Calculated properties

* rutile VO<sub>2</sub>, -1.5% uniaxial deformation along [110]: MACE-MPA-0 (machine-learned potential) volume 10 A^3/atom; vs experimental value: unstrained VO2 (P42/mnm): volume 9.77 Å³/atom (diffraction)
* Zn<sub>7</sub>S<sub>2</sub>Te<sub>5</sub> in R3m, #160: Stillinger-Weber (force field) volume 26 A^3/atom
* PtNi<sub>7</sub> in P-6m2, #187, +0.5% uniaxial deformation along [11-20]: MEAM (force field) volume 12 A^3/atom
* Hf<sub>3</sub>Ga<sub>2</sub> in P4/mbm, #127: PBEsol volume 19 A^3/atom
* Ga<sub>3</sub>AlBP<sub>5</sub> in R3m, #160: PBEsol volume 18 A^3/atom
* ordered Hf<sub>0.125</sub>Zr<sub>0.875</sub> in Immm, #71, under biaxial strain of +2.4% in the (100) plane: PBEsol volume 23 A^3/atom
* FeNi2Se4 in C2/m, spins up-up-down: r2SCAN (remark: doubtful) volume 18 A^3/atom
* L10 NiFe: MACE-MPA-0 (machine-learned potential) volume 11 A^3/atom; vs experimental value: volume 11.49 Å³/atom (diffraction)
* TiRh<sub>4</sub>Al<sub>5</sub> in P4/mmm, #123: PET-OMAD-S (machine-learned potential) volume 14 A^3/atom
* Ti<sub>7</sub>P<sub>3</sub> in P6<sub>3</sub>mc, #186: r2SCAN volume 15 A^3/atom
* CO<sub>2</sub> in Pbcn, #60, P = 2 GPa: HSE06+D3 volume 13 A^3/atom; vs experimental value: CO2 (Pa-3) at ambient pressure: volume 14.82 Å³/atom (150 K, diffraction)
* AuSbAs in P213, at 1 GPa: PBEsol+SOC volume 22 A^3/atom